{"formula": "type-I clathrate Ba4Au3Ge20", "experiment": "volume = 23.32 Å³/atom (diffraction)", "xc": "LDA", "atomic volume [Å³ per atom]": 22.5}
{"formula": "t-Se", "experiment": "refractive index = 3 (trigonal, middle principal value), size of the birefringence = 1.04 (trigonal)", "xc": "PBE0", "remark": "of the electrons alone, at long wavelengths", "index of refraction (n)": 2.29, "optical birefringence": 0.755}
{"formula": "Pb1 Rh1", "sg": "P6/mmm, hexagonal", "experiment": "a = 5.678, c = 4.428 Å (CoSn type, X-ray diffraction)", "xc": "r2SCAN", "unit-cell edge length a [Å]": 5.707, "cell length c [Å]": 4.468}
{"formula": "O4 P1 Tm1", "sg": "I41/amd, tetragonal", "xc": "B3LYP", "highest Γ-point phonon frequency including LO-TO splitting [cm⁻¹]": 1185}
{"formula": "defect chalcopyrite ZnIn2Te4", "xc": "rev-vdW-DF2", "atomic volume [Å³ per atom]": 33.8}
{"formula": "alpha-MnAs", "sg": "P63/mmc", "experiment": "ordered moment = 3.5 μB (NiAs type, powder, for Mn, 130 K, magnetic form factor extrapolated to zero scattering vector, neutron diffraction), ordered moment = 0.23 μB (NiAs type, for As, antiparallel to Mn moment, ferromagnetic state, neutron diffraction)", "xc": "vdW-DF3-opt2", "spin contribution to the Mn magnetic moment [Bohr magnetons]": 2.53, "spin contribution to the As magnetic moment [Bohr magnetons]": 0.09}
{"formula": "CsGdHgSe3", "sg": "Cmcm", "case": "on the r2SCAN+rVV10 structure", "experiment": "band gap = 2.53 eV (orthorhombic, single crystal, (001) face)", "xc": "PBE0", "calculated Eg (direct) [eV]": 3.00}
{"formula": "Al1 Fe1", "sg": "Pm-3m, cubic", "xc": "rev-vdW-DF2", "C33 [GPa]": 267, "C44 [GPa]": 143, "C66 [GPa]": 143}
{"formula": "B1 Be2 H1 O4", "sg": "Pbca, orthorhombic", "xc": "HSE06+D3", "calculated Eg (direct) [eV]": 7.90}
{"formula": "pyrochlore Yb2Ti2O7", "xc": "r2SCAN+D3", "formation energy per atom [eV per atom]": -3.48}
{"formula": "K2 Te1", "sg": "Fm-3m, cubic", "xc": "optB88-vdW", "formation energy per atom [eV per atom]": -1.11}
{"formula": "Ba3 Se7 Th1", "sg": "Imm2, orthorhombic", "xc": "r2SCANh", "formation energy per atom [eV per atom]": -1.97}